Computed values

PET-OMat-S (machine-learned potential) run on trigonal B₄P₂AsSb [P3m1, trigonal] finished: volume = 13.9 Å3/atom
HSE06 run on L12 Ni₃Sn, +3% (001) biaxial strain finished: theoretical E_gap = 0.00 eV; vs measured: unstrained Ni3Sn (P63/mmc): band gap 0 eV (metallic, no gap)
SCAN+rVV10 run on Rb2GeSeTe [P21/m] (remark: doubtful: it includes the strain energy of another functional's geometry) finished: E_f = -0.83 eV/atom
PBEsol run on YVB4 [P6/mmm] finished: elastic modulus C33 = 423.4 GPa, elastic modulus C44 = 226.4 GPa, Poisson's ratio (Voigt–Reuss–Hill average) = 0.128, polycrystalline longitudinal sound velocity = 9.869 km/s, isotropic aggregate VS = 6.448 km/s, ΘD (elastic) = 994.3 K
WC run on tetragonal WCo₄Al₃ [I4/mmm, tetragonal] (remark: doubtful: it includes the strain energy of another functional's geometry) finished: E_f = -0.43 eV/atom
PBEsol run on rhombohedral ordered Sn₁.₅Si₀.₅Pb₃ [R3m, rhombohedral] (remark: without LO-TO splitting) finished: maximum zone-center phonon frequency (no LO-TO splitting) = 259 cm⁻¹
r2SCAN run on cubic HfPtCuIn [F4̄3m, cubic] finished: crystal density = 13.51 g/cm3, mean nearest-neighbour (NN) spacing = 2.804 Å, a = 6.475 Å, average of the 8 shortest interatomic distances from the Pt site = 2.804 Å
PET-OMat-S (machine-learned potential) run on tetragonal BaZnCd₃ [I4mm, tetragonal] finished: bulk modulus B0 = 33 GPa
MS0 run on tetragonal Sc₃MgAg₂ [P4/mmm, tetragonal] finished: volume = 21.1 Å3/atom
rVV10 run on tetragonal CaMnAs [P4/nmm, tetragonal] finished: elastic modulus C13 = 37.75 GPa, elastic modulus C33 = 70.96 GPa, elastic modulus C44 = 46.24 GPa, maximum spin magnetic moment on a single atom = 2.049 μB, Poisson's ratio (Voigt–Reuss–Hill average) = 0.219
HSE06 run on orthorhombic LiGaSSe [I2₁2₁2₁, orthorhombic] (remark: without LO-TO splitting) finished: maximum zone-center phonon frequency (no LO-TO splitting) = 355 cm⁻¹
HSE06 run on Ta4CuNi2 [Cmmm] finished: E_f = -0.05 eV/atom
PBEsol run on orthorhombic ordered LiNi₂As₀.₅P₁.₅ [Amm2, orthorhombic] finished: crystal density = 5.244 g/cm3, mean nearest-neighbour (NN) spacing = 2.335 Å, a = 5.392 Å, lattice parameter b = 5.285 Å, lattice constant c = 9.256 Å, average distance between P and its 5 nearest neighbours = 2.211 Å
r2SCAN run on trigonal BaHOBr [P3m1, trigonal] finished: mean clamped-ion dielectric constant = 3.063, directionally averaged long-wavelength refractive index = 1.750, optical birefringence (extraordinary minus ordinary) = -0.057
PET-OMAD-S+D3(BJ) (machine-learned potential) run on monoclinic ordered SiSe₁.₅S₀.₅ [C2, monoclinic] (remark: doubtful: it relaxed to a cell whose proportions differ from the given one's by over 8%) finished: G_VRH = 19.87 GPa, aggregate Young's modulus Y (VRH) = 48.39 GPa, highest zone-center phonon frequency of the computed cell = 504.1 cm⁻¹, formation energy referenced to the I4̄2d phases of SiS₂ and SiSe₂ = 5.400 meV per atom, Poisson's ratio (Voigt–Reuss–Hill average) = 0.218, polycrystalline longitudinal sound velocity = 3.708 km/s
r2SCAN run on orthorhombic Ti₂NbAl₅ [Pmmm, orthorhombic] finished: bulk modulus B0 = 126 GPa
LDA (VWN) run on 4H-silicon carbide [P6₃mc, hexagonal], pressurized to 15 GPa finished: theoretical E_gap = 2.19 eV; vs measured: SiC (4H polytype, P63mc) at ambient pressure: band gap 3.26 eV
LDA run on cubic CrMo [Fd3̄m, cubic], cell parameters taken from VMo finished: net spin moment = 0.00 μ_B/atom
r2SCAN run on orthorhombic Cr₄Pd [Fmmm, orthorhombic] finished: mean density of states in a window of roughly ±0.2 eV centred on EF = 0.946 states/eV per atom
GFN1-xTB (tight binding) run on PbSi3CGe3 [Pmm2] finished: frequency of the lowest Γ-point optical mode (negative values denote imaginary frequencies) = 53.87 cm⁻¹
r2SCAN run on rhombohedral Rb₃K₃TeS₂Se₃ [R3, rhombohedral] finished: conduction-band effective mass = 0.40 m_e
PET-OMAD-S+D3(BJ) (machine-learned potential) run on rhombohedral InGa₅BAs₇ [R3m, rhombohedral], -1.5% uniaxial deformation along [0001] finished: frequency of the lowest Γ-point optical mode (negative values denote imaginary frequencies) = 29.85 cm⁻¹
r2SCAN run on LaPdGe [I41md] finished: crystal density = 7.596 g/cm3, mean nearest-neighbour (NN) spacing = 2.752 Å, a = 4.289 Å, lattice constant c = 15.12 Å, average of the 3 shortest interatomic distances from the Pd site = 2.498 Å
PET-MAD-S 1.6 (machine-learned potential) run on TiWMoSi6 [Fmm2] (remark: without LO-TO splitting) finished: maximum zone-center phonon frequency (no LO-TO splitting) = 407 cm⁻¹
MS-PBEl run on tetragonal TlAs [P4/nmm, tetragonal] finished: Fermi velocity averaged over the Fermi surface = 6.013 10⁵ m/s
r2SCAN run on monoclinic ordered CaMg₂Te₂.₅S₀.₅ [C2/m, monoclinic] finished: E_f = -1.34 eV/atom
optB88-vdW run on tetragonal TiCo₄Al₃ [I4/mmm, tetragonal] finished: net spin moment = 0.12 μ_B/atom
PBEsol run on trigonal ordered Cd₀.₇₅Hg₀.₂₅Se₀.₅Te₀.₅ [P3m1, trigonal] finished: volume = 31.2 Å3/atom
SevenNet-0 (machine-learned potential) run on trigonal Ru₃As₂ [P3̄m1, trigonal] finished: volume = 15.7 Å3/atom
HSE06+D3 run on triclinic TlInCl₄Br₂ [P1, triclinic] finished: crystal density = 4.253 g/cm3, mean nearest-neighbour (NN) spacing = 2.578 Å, a = 6.681 Å, lattice parameter b = 6.604 Å, lattice constant c = 6.661 Å, average distance between Tl and its 6 nearest neighbours = 2.652 Å
HSE06 run on cubic CoAlSb [F4̄3m, cubic] (remark: without LO-TO splitting) finished: maximum zone-center phonon frequency (no LO-TO splitting) = 268 cm⁻¹
rVV10 run on trigonal Sn₃S₂Se₄ [P3m1, trigonal], -1% uniaxial deformation along [0001] finished: volume = 25.7 Å3/atom